DFT results

ScHfRhCo in F-43m / HISS / calculated band gap: 0.00 eV
stishovite (SiO2), (001)-oriented surface, 9.4 Å slab / HSEsol / calculated band gap: 4.45 eV; vs measured: bulk SiO2 (P42/mnm): optical gap = 8.75 eV (single crystal, 290 K, optical absorption threshold)
tetragonal Sr2Pd(100) in I4/mcm, 11.1 Å slab / HSE06 / calculated band gap: 0.00 eV
tetragonal ordered YTe0.5Se0.5 in P4mm / LDA+SOC / calculated band gap: 0.00 eV
TaNb2Ru5 in Pbam, (100) surface, 8.1 Å film / HSE06 / calculated band gap: 0.00 eV
L12 TiPt3(311), 5.9 Å slab / HSE06 / calculated band gap: 0.00 eV
rhombohedral Ba2AuP(11-20) in R-3m, 13.9 Å slab / HSE06 / calculated band gap: 1.02 eV
BeCdSe2 in Pna21, (100) surface, 16.8 Å film / LDA / calculated band gap: 1.79 eV
orthorhombic HfTi2Sb(110) in Cmcm, 7.6 Å slab / LDA / calculated band gap: 0.00 eV
hexagonal Y3PtIn5(10-10) in P-62m, 19.2 Å slab / HSEsol / calculated band gap: 0.00 eV
tetragonal TaNiAl2(110) in P4/mmm, 10.0 Å slab / r2SCAN / calculated band gap: 0.00 eV
orthorhombic AgGaS2(100) in Pmn21, 7.8 Å slab / HSE06 / calculated band gap: 2.58 eV; vs measured: bulk AgGaS2 (I-42d): band gap = 2.58 eV
monoclinic Ga2AlNAs2(010) in Cm, 5.6 Å slab / HSE06 / calculated band gap: 1.36 eV
trigonal KAgReCl6 in P312 / HSE06 (remark: doubtful) / calculated band gap: 2.71 eV
CsRbMgCdSb2 in Pmm2 / DSH / calculated band gap: 1.06 eV
trigonal LaAlSi2 in P-3m1 / HISS+SOC / calculated band gap: 0.00 eV